Calculated properties

trigonal Ga2In2SSe3 [P3m1, no. 156] by PBE+D3(BJ) → volume 26.2 Å³/atom
rhombohedral AlGaAsSb [R3m, no. 160] by r²SCAN (remark: doubtful) → electron effective mass 0.23 m_e
tetragonal GaInPAs [P-4m2, no. 115] by GFN1-xTB (tight binding) (remark: without LO-TO splitting) → highest zone-center phonon 348 cm-1
rhombohedral Ta2NbTi2C5 [R3m, no. 160] by PET-MAD-S 1.6 (machine-learned potential) → volume 10.8 Å³/atom
Ag2O3 [Fdd2] by PBE → lattice constant a 10.58 Å, lattice constant b 12.95 Å, lattice constant c 3.851 Å, density 6.636 g/cm³, mean distance to the nearest neighbour 2.002 Å, shortest distance from Ag to its first shell of neighbours 1.980 Å [experiment: a = 10.49, b = 12.869, c = 3.664 Å (diffraction, on the paper's own axes), density = 7.084 g/cm³]
tetragonal SnMg2SiN4 [I-4, no. 82] by TASK → calculated smallest direct gap 3.854 eV
zincblende cadmium sulfide by LAK → volume 26.6 Å³/atom [experiment: volume = 24.81 Å³/atom (diffraction)]
tetragonal Ni2PdFe [P4/mmm, no. 123] by PBEsol → density of states within about 0.2 eV of the Fermi level 0.791 states/eV per atom, spin polarisation near the Fermi level -61.90 %, largest spin moment on one atom 2.987 μB
monoclinic Zn2MnTe3 [Cm, no. 8], uniaxial [100] strain of +0.8% by PBE → lattice constant a 7.609 Å, lattice constant b 13.21 Å, lattice constant c 4.402 Å, density 5.227 g/cm³, mean distance to the nearest neighbour 2.683 Å, shortest distance from Te to its first shell of neighbours 2.677 Å
tetragonal YBaAs [I4/mmm, no. 139] by rSCAN → density of states within about 0.2 eV of the Fermi level 0.917 states/eV per atom
NaMoO3 [Pm-3m] by LDA (remark: doubtful) → density of states within about 0.2 eV of the Fermi level 0.200 states/eV per atom
HfZrNb2O8 [P-4m2], -3% biaxial strain in the (001) plane by PBE → energy relative to the unstrained cell 37.12 meV/atom, mean in-plane stress, positive in tension -17.96 GPa
rhombohedral V2Ti4MoN7 [R3m, no. 160] by SevenNet-l3i5 (machine-learned potential) → lowest optical phonon at the zone centre (negative if imaginary) -45.10 cm⁻¹
RbKAl2Br8 [Cmmm] by PBEsol → formation energy -1.37 eV/atom
BiSbS3, atomically thin sheet, using the BiSbSe3 cell parameters by WC (remark: doubtful) → ionization potential 6.23 eV
tetragonal Co6FeMn [P4/mmm, no. 123] by PBE → volume 11.1 Å³/atom
hexagonal strontium titanate [P6_3/mmc, no. 194] by r²SCAN → hole mass (harmonic mean over directions) 1.511 m_e
rhombohedral TiWCGe [R3m, no. 160] by PBE+rVV10L (remark: doubtful: it includes the strain energy of another functional's geometry) → formation energy -0.38 eV/atom
trigonal Tl9Sb2AsS9 [P3m1, no. 156], +2% equibiaxial strain in (11-20) by RPBE (remark: doubtful) → hole mass (harmonic mean over directions) 1.558 m_e
rhombohedral V3AgCs2F12 [R-3m, no. 166] by PBE+U → lattice constant a 7.655 Å, lattice constant c 18.88 Å
monoclinic SnCuAgSe3 [Cm, no. 8], uniaxial [100] strain of -0.75% by PBEsol → longest distance from Cu to its first shell of neighbours 2.417 Å, mean transverse strain 0.238 %
tetragonal SnMgS2 [P4mm, no. 99] by LDA (remark: doubtful: the cell is unstable against strain in DFT) → elastic constant C11 -100.9 GPa, elastic constant C12 263.0 GPa, elastic constant C13 4.00 GPa, elastic constant C33 37.94 GPa, elastic constant C44 0.85 GPa
monoclinic Al3AuLi2O6 [C2/m, no. 12] by SevenNet-l3i5 (machine-learned potential) → shear modulus (Hill average) 47.83 GPa, Young's modulus (Hill average) 129.0 GPa, Poisson's ratio (Hill average) 0.348, longitudinal speed of sound in a polycrystal 6.355 km/s, transverse speed of sound in a polycrystal 3.065 km/s, elastic Debye temperature 467.8 K
rhombohedral NiFeO3 [R-3, no. 148] by PBE → density of states within about 0.2 eV of the Fermi level 0.619 states/eV per atom, largest spin moment on one atom 1.297 μB